First-principles data

mTASK predicts that monoclinic CsZnBr₃ (001) (C2/m) (11.6 Å slab) has an ionization potential of 6.89 eV. SevenNet-0 (machine-learned potential) predicts that a W-on-Ti substitution (site 1 of 3) in trigonal TaTi₅C₄Si₂ (P3̄m1) (sublattice concentration 1/20) has a substitution energy of 1.05 eV. r2SCAN predicts that tetragonal PdNiCuSn (I4̄m2) has a density of states within about 0.4 eV of the Fermi level of 0.427 states/eV per atom. HSE06 gives monoclinic SnGeZrF₈ (Cm) (remark: doubtful) an electron effective mass of 1.14 m_e. HSE12s gives monoclinic TaNb₁₀ (001) (C2/m) (14.1 Å slab) a calculated band gap of 0.00 eV. HSE06 predicts that the neutral Cu vacancy (site 1 of 3) in monoclinic CaCu₁₂ (C2/m) (Ca-rich limit, 26-atom supercell) (remark: doubtful: it includes the strain energy of another functional's geometry) has a formation energy of 0.78 eV. r²SCAN+D4 gives monoclinic K₂Li₃Br₅ (010) (C2/m) (6.3 Å slab) an electron affinity of 1.43 eV. PBEsol predicts that As substituting for P in FePdP (P4/nmm) (1 in 8) has a lattice constant a of 3.599 Å, a lattice constant c of 5.789 Å, a mean distance from the doped site to its 5 nearest neighbours of 2.306 Å and a change in volume per atom of 1.324 %. HISS predicts that Cu3Au-type PtNi₃ (311) (4.3 Å slab) (remark: doubtful) has a work function of 4.76 eV. HSE06 predicts that tetragonal Hf₅NbFe₄ (110) (P4/mmm) (8.8 Å slab) has a work function of 4.27 eV. MACE-MPA-0 (machine-learned potential) gives a free-standing 2D crystal of hexagonal manganese disulfide (P6₃mc) (thickness 1 layer) (remark: doubtful: it includes the strain energy of another functional's geometry) a formation energy of -0.59 eV/atom. Experimentally, ScNiGa2 (Cmcm) has a volume of 15.59 Å³/atom (diffraction). r²SCAN+rVV10 gives orthorhombic ScNiGa₂ (Cmcm) a volume of 15.1 Å³/atom. PBEsol gives a Hg-on-Al substitution in Ta₂AlC MAX phase (sublattice concentration 1/8) a density of states within about 0.4 eV of the Fermi level of 0.334 states/eV per atom. r²SCAN+D3(BJ) predicts that a free-standing 2D crystal of tetragonal Ta₂Se (P4/nmm) (thickness 1 layer) has a cleavage energy of 0.75 J/m2. HSEsol+SOC gives trigonal Rb₂LiIrH₆ (112̄0) (P3̄m1) (11.8 Å slab) an ionization potential of 4.60 eV. r2SCAN predicts that triclinic AgLiCdSiSe₃S (P1) has a volume of 23.8 Å³/atom. In the lab, BiSI (Pnma) shows a = 8.46, b = 4.14, c = 10.15 Å (diffraction, on the paper's own axes). r²SCAN+D3(BJ) gives demicheleite-(I) (BiSI) (Pnma) a lattice constant a of 8.601 Å, a lattice constant b of 4.173 Å and a lattice constant c of 10.39 Å. r2SCAN predicts that the neutral Li interstitial in rhombohedral Rb₂AuCl (R3̄m) (28-atom supercell) has a largest shift of a host atom of 0.473 Å. MS-B86bl predicts that the neutral S vacancy (site 2 of 2) in rhombohedral Mn₂CrGeS₆ (R3) (vs. pure elements, 30 atoms/cell) (remark: doubtful: it includes the strain energy of another functional's geometry) has a formation energy of 0.56 eV. r2SCAN gives monoclinic Ni₅S₈ (C2/m) a volume of 14.9 Å³/atom. r2SCAN gives a Ta-on-Nb substitution (site 1 of 3) in orthorhombic Nb₅WC₂N₄ (Imm2) (sublattice concentration 1/10) a density of states within about 0.4 eV of the Fermi level of 0.311 states/eV per atom. PBEsol predicts that orthorhombic Hf₂W₄Mo₂Si₁₅As (Amm2) has a density of states within about 0.4 eV of the Fermi level of 0.278 states/eV per atom. r2SCAN gives monoclinic PtPd₈As₂ (110) (C2/m) (3.8 Å slab) a density of states within about 0.2 eV of the Fermi level of 0.715 states/eV per atom. r²SCAN+rVV10 gives hexagonal AuCoS₂ (112̄0) (P6₃/mmc) (8.3 Å slab) (remark: doubtful: it includes the strain energy of another functional's geometry) a surface energy of 1.10 J/m2. PBEsol gives the neutral Ru vacancy in tetragonal Zr₃RuFe₂ (P4/mmm) (24-atom supercell) a mean outward shift of the defect site's first shell of neighbours of -0.033 Å and a largest shift of a host atom of 0.058 Å. LDA predicts that orthorhombic Sr₂Ga₃ (001) (Cmcm) (10.8 Å slab) has a work function of 2.89 eV. PBEsol predicts that monoclinic MgHgCu₈P₄ (C2/m) (remark: doubtful: the cell and its end members may not have kept one structure) has an energy of mixing from MgCu4P2 and HgCu4P2 in the R-3m structure of 25.59 meV/atom. vdW-DF3-opt2 predicts that a (0001) film of Mg2CuAl (about 13 Å thick (on the ordered crystal's own axes), with Cd for the outermost Mg) has a work function of 3.95 eV. r2SCAN gives a Ta-on-Hf substitution in monoclinic HfPt₃Pd₄ (C2/m) (sublattice concentration 1/4) a density of states within about 0.4 eV of the Fermi level of 0.758 states/eV per atom. LDA predicts that a free-standing 2D crystal of rhombohedral HfTiSnS₆ (R3) (thickness 1 layer) (remark: doubtful) has an electron affinity of 6.24 eV. PET-OMat-S (machine-learned potential) predicts that a neutral Nb-on-Al antisite (next to 8 Al, 2 Mo, 1 Nb and 1 Ti) in TiNbMo2Al12 (I4/mmm) (32-atom cell, from the pure elements) has a formation energy of 1.12 eV. r²SCAN+D3(BJ)-ATM+SOC predicts that orthorhombic Ti₆WIr₅ (010) (Cmmm) (12.9 Å slab) has a surface energy of 2.33 J/m2.